crystal; space group; case; theory; result; measured
PdPb3Bi2; P4/nmm, no. 129; -; PBEsol; "ω_log 5.5 meV; defect-free London length λL 43 nm; coherence length ξ of the defect-free superconductor 158 nm; Fermi-surface variation of the superconducting energy gap Δ 29 %; product λ⟨ω²⟩ of EPC constant and mean square phonon frequency 43 meV²"; -
LiBa4IrW2O12; P4/mmm, no. 123; -; r2SCAN+U; "calculated density 8.19 g/cc; energy above the convex hull of competing phases 27 meV/atom"; -
Zn3Sn2P4Te(112) surface; I-4m2, no. 119; -; r2SCAN+rVV10; E_surf 0.89 J m⁻²; -
Ba4Al4Si3As; P-6m2, no. 187; -; r2SCAN+rVV10; "calculated density 4.12 g/cc; energy above the convex hull of competing phases 70 meV/atom; crystal binding energy relative to isolated atoms 4.00 eV/atom; DOS(EF) 0.48 per eV per atom"; -
CsSnBi; P-4m2, no. 115; -; r²SCAN; "shear elastic modulus 6 GPa; Young's modulus 16 GPa"; -
cubic TiAl3(221) surface; -; -; r²SCAN; work function Φ 4.25 eV; -
Pb2Te7O16(100) surface; C2, no. 5; -; r²SCAN; E_surf 0.32 J m⁻²; -
Ga5Se8; F-43m, no. 216; -; r2SCAN+rVV10; formation energy from the elements -0.49 eV/atom; -
ScInSeS; R3m, no. 160; -; HSE06+D3; calculated energy band gap 0.51 eV; -
RbBiF4; Pnma, no. 62; -; DD-r2SCANH with spin-orbit coupling; bandgap difference (lowest direct − fundamental, DD-r2SCANH) 0.14 eV; -
CaLuHf2N4; P2/m, no. 10; -; r²SCAN; "shear elastic modulus 164 GPa; Young's modulus 391 GPa"; -
NiP; Fm-3m, no. 225; -; r²SCAN; V/N 15.9 Å³ per atom; NiP (Pbca): volume = 12.72 Å³/atom (diffraction)
Cu5AgBe3B; P4mm, no. 99; -; r²SCAN; total magnetic moment per atom 0.00 μB per atom; -
CuAu-ordered Ga0.5Al0.5N; -; temperature: 300, mass of: Al, mass: 69.7; Boltzmann equation in r2SCAN, with Al's mass set to 69.7; "coherence fraction κC/(κP + κC) at room temperature from r2SCAN BTE calculations with one element's mass modified 0.02 %; four-phonon scattering fraction for heat-carrying modes at room temperature from the Boltzmann transport equation with r2SCAN and an altered atomic mass for one element 5.9 %; κ-weighted median phonon MFP at room temperature with mass substitution on one element (Boltzmann transport, r2SCAN meta-GGA) 239.9 nm; r2SCAN phonon thermal conductivity in the a direction at room temperature from Boltzmann transport theory with one element's mass artificially altered 230.98 W/m-K; b-axis lattice thermal conductivity at room temperature (BTE, r2SCAN) with the atomic mass of one element changed 230.98 W/m-K; lattice thermal conductivity along the c axis at room temperature (BTE, r2SCAN, one element's mass modified) 215.72 W/m-K"; -
YMg4Al7C8(0001) surface; P3m1, no. 156; -; r²SCAN; E_surf 1.40 J m⁻²; -
alpha-KNO3; Pnma; -; HSE06; calculated direct band gap 5.00 eV; -